DFT results

Within LDA, AlGaO3 (Cm) is found to have a calculated band gap of 3.20 eV. In the lab, AlGaO3 (alloy, R-3c) shows a band gap of 6.45 eV (film, XPS energy-loss onset).
Within rev-vdW-DF2, a neutral Ta vacancy in TaWTe4 (P-6m2) (24-atom cell, from the pure elements) is found to have a formation energy of 1.93 eV.
ZrTiO4 (P2/c) was studied in MACE-MPA-0 (machine-learned potential), where its volume equals 13.4 Å³/atom.
Within optB88-vdW, a neutral phosphorus vacancy in FePI (Pmn2_1) (24-site supercell, all Δμ = 0 relative to the elemental phases) (remark: doubtful: it includes the strain energy of another functional's geometry) is found to have a formation energy of 2.49 eV.
Within PBEsol, a (110) film of NiAl (roughly 12 Å in thickness, outermost Al sites occupied by Si) is found to have a calculated band gap of 0.00 eV.
Within PBEsol, the (111) surface of Cs2HfCl6 (Fm-3m) (5.9 Å film) is found to have an ionization potential of 6.85 eV.
Lu2Sc3N5 (010) (Immm) (9.2 Å thick) was studied in vdW-DF (remark: doubtful: it includes the strain energy of another functional's geometry), where its surface energy equals 1.26 J/m2.
Within PBEsol, B20 MnSi (001) (9.0 Å thick) is found to have a magnetic moment of 0.76 μB/atom.
The (110) surface of MoRu (Pm-3m) (8.8 Å film) was studied in PBEsol, where its work function equals 4.80 eV.
Within PBE+D3(BJ), a neutral magnesium vacancy (4-fold site) in MgSnO2 (P2_1/m) (supercell size: 32 atoms) is found to have a mean outward shift of the defect site's first shell of neighbours of 0.142 Å and a largest shift of a host atom of 0.513 Å.
hexagonal close-packed Al was studied in EAM (force field), where its volume equals 17.1 Å³/atom. Experiment gives Al (Fm-3m) a volume of 16.41 Å³/atom (diffraction).
Within r2SCAN, a gold-for-iron substitution in Ti2MnFe (P4/mmm) (doped at 1 in 8, biaxially strained by +1.5% in the (001) plane) (remark: doubtful) is found to have a density of states within about 0.4 eV of the Fermi level of 0.653 states/eV per atom, a spin polarisation near the Fermi level of -44.85 %, a net spin moment of the cell of 6.103 μB and a largest spin moment on one atom of 1.704 μB.